First-principles data

Formula  Symmetry  Case  Functional  Remark  Result  expt.
Ta$_{3}$MoW$_{4}$  Cmmm, orthorhombic  -  optB88-vdW  -  DOS near E$_{F}$ (about ±0.2 eV) 0.476 states/eV per atom  -
CuRuCo$_{4}$Ni$_{4}$  P2/m, monoclinic  -  HSE06  doubtful: the cell isn't fully relaxed  heat of formation -0.04 eV atom⁻¹  -
arsenopyrite-type IrN$_{2}$  -  +1.5% [100] uniaxial strain  LDA  without LO-TO splitting  highest optical phonon frequency at Γ 892 cm^-1  -
Co4N  Pm-3m  +1.5% biaxial strain in the (111) plane  r2SCAN  -  minimum optical phonon frequency ω$_{min}$ at the Γ point (imaginary modes negative) 118.3 cm^-1  -
Zr$_{2}$InZn  P4/mmm, tetragonal  -  PBEsol  without LO-TO splitting  highest optical phonon frequency at Γ 204 cm^-1  -
TaCo$_{2}$Al  Fm$\bar{3}$m, cubic  -0.75% [110] uniaxial strain  PBEsol+SOC  -  DOS near E$_{F}$ (about ±0.2 eV) 0.472 states/eV per atom; maximum local spin moment 0.966 μB; largest single-atom μ$_{orb}$ (magnitude) 0.054 μB  unstrained TaCo2Al (Fm-3m): ordered moment 0.75 μB (for Co)
ordered V$_{2}$In$_{0.5}$Al$_{0.5}$C  P$\bar{6}$m2, hexagonal  -  PBEsol  without LO-TO splitting  highest optical phonon frequency at Γ 712 cm^-1  -
chalcopyrite ZnSnP$_{2}$  -  +2% biaxial (001) strain at constant perpendicular cell length  PET-OMat-S+D3(BJ) (machine-learned potential)  -  E(ε) − E(0) 8.408 meV per atom; average of the two in-plane principal stresses (tension taken as positive) 2.875 GPa  -
In$_{2}$Al$_{2}$NSb$_{3}$  R3m, rhombohedral  -  optB86b-vdW  -  DOS near E$_{F}$ (about ±0.2 eV) 0.176 states/eV per atom  -
ZrRuAl  P$\bar{6}$2m, hexagonal  -  WC  -  calculated band gap 0.00 eV  -
Al$_{6}$N$_{2}$P$_{3}$As  P3m1, trigonal  -  r2SCAN  -  volume per atom 17.3 Å³/atom  -
cristobalite-type BPO$_{4}$  -  at 4 GPa  HSE06  -  calculated smallest valence-to-conduction band gap at the same k-point 10.15 eV  -
NiCo$_{3}$  Pm$\bar{3}$m, cubic  with the lattice vectors of MoCo$_{3}$  WC  -  DOS near E$_{F}$ (about ±0.2 eV) 1.153 states/eV per atom; mean magnitude of the group velocity on the Fermi surface 3.038 10⁵ m/s; near-E$_{F}$ spin polarization -73.69 %; maximum local spin moment 1.759 μB  -
Mg3BeSeTeS2  Cm  +1.6% [010] uniaxial strain  PBEsol  without LO-TO splitting  highest optical phonon frequency at Γ 497 cm^-1  -
LaScS$_{2}$  R$\bar{3}$m, rhombohedral  with the lattice vectors of LaYS$_{2}$  r2SCAN  without LO-TO splitting  highest optical phonon frequency at Γ 253 cm^-1  -
B$_{5}$N$_{2}$PAs$_{2}$  R3m, rhombohedral  -  PET-OMAD-S (machine-learned potential)  -  heat of formation -0.10 eV atom⁻¹  -